First-principles data

GLLB-SC run on Ge2SSe [Pmc21], sheet, 2 layers finished: calculated bandgap energy = 1.9 eV [measured: bulk Ge2SSe (alloy, Pnma): band gap 1.38 eV (polarised absorption and photoreflectance)]
HSE run on cinnabar-type HgSe [P3121] finished: calculated bandgap energy = 1.2 eV [measured: HgSe (F-43m): band gap 0.0 eV (zero-gap material)]
HSE06@PBE run on demicheleite-(Cl) (BiSCl) [Pnma] finished: calculated bandgap energy = 2.5 eV [measured: band gap 1.89 eV (SbSI type)]
r²SCAN run on Ag2S [Cmcm], (100) slab, 7.0 Å slab finished: calculated bandgap energy = 1.0 eV [measured: bulk Ag2S (P21/c): band gap 1.1 eV (approximate)]
PBE+U+D3(BJ) run on Mg3Zn2HgO6 [C2], (100) surface, 4.9 Å film finished: calculated bandgap energy = 1.5 eV
WC run on VW3 [Cmmm], (010) surface, 11.1 Å film finished: calculated bandgap energy = 0.0 eV
HSE run on AlAs, (110) slab, 4.1 Å slab finished: calculated bandgap energy = 2.7 eV [measured: bulk AlAs (zincblende, F-43m): band gap 2.15 eV (300 K, indirect)]
PBE0@PBE run on GaAlO3 [R-3], (0001) slab, 13.4 Å slab finished: calculated bandgap energy = 6.1 eV [measured: GaAlO3 (alloy, R-3c): band gap 6.45 eV (film, XPS energy-loss onset)]
PBE0@PBE run on ferroelectric NaNO2 finished: calculated bandgap energy = 5.2 eV [measured: optical gap 3.14 eV (293.15 K, optical absorption edge)]
HSE03 run on ScInGa4Al6N12 [P1] finished: calculated bandgap energy = 3.7 eV
rVV10 run on Na2PtO2 [Immm] finished: calculated bandgap energy = 1.4 eV
WC run on ZrMo2N3 [Cmc21] finished: calculated bandgap energy = 0.0 eV
PW91 run on SnSb2Te4, 2D sheet finished: calculated bandgap energy = 0.6 eV
PBE0@PBE run on ordered Ge0.5Sn0.25Si0.25O2 [P1] finished: calculated bandgap energy = 5.5 eV
rSCAN run on CaBi2 [Cmcm], (001) slab, 4.5 Å slab finished: calculated bandgap energy = 0.0 eV [measured: bulk CaBi2 (Cmcm): band gap 0 eV (a metal, no gap)]
HSE06@PBE run on GaP, (110) slab, 5.8 Å slab finished: calculated bandgap energy = 1.0 eV [measured: bulk GaP (zincblende, F-43m): band gap 2.2 eV (300 K)]
GGA-PBEsol run on ZnSiP2 [R3m], (11-20) surface, 3.8 Å film finished: calculated bandgap energy = 1.5 eV [measured: ZnSiP2 (chalcopyrite, I-42d): band gap 2.1 eV (earlier experiments on single crystals)]
GGA-PBE run on Li3Bi [P63/mmc], (10-10) slab, 8.3 Å slab (remark: doubtful: the gap is so narrow that the bands may be crossed or inverted) finished: calculated bandgap energy = 0.1 eV [measured: bulk Li3Bi (Fm-3m): band gap 0.7 eV (thermal gap)]
HSE run on ordered Hf0.5Ti0.5O2 [I-4m2], (100) slab, 9.7 Å slab finished: calculated bandgap energy = 3.8 eV [measured: Hf0.5Ti0.5O2 (orthorhombic, Pbcn): optical gap 3.42 eV (film, annealed, indirect allowed transition, XPS Hf:Ti 0.38:0.62, optical absorption)]
DFT-LDA run on Ba2N [R-3m], (11-20) slab, 3.9 Å slab finished: calculated bandgap energy = 0.0 eV [measured: bulk Ba2N (R-3m): band gap 0 eV (metallic, no gap)]
vdW-DF-cx run on LuNbS6 [Pm], 2D sheet, 1-layer finished: calculated bandgap energy = 0.0 eV
HSE run on Sn3WO8 [Immm] finished: calculated bandgap energy = 0.0 eV
PBE+D3(BJ) run on MgIn2Se4 [R-3m], 2D sheet, 1-layer finished: calculated bandgap energy = 0.8 eV
rVV10 run on MoReS3Se [Pm], 2D sheet, 2 layers thick finished: calculated bandgap energy = 0.0 eV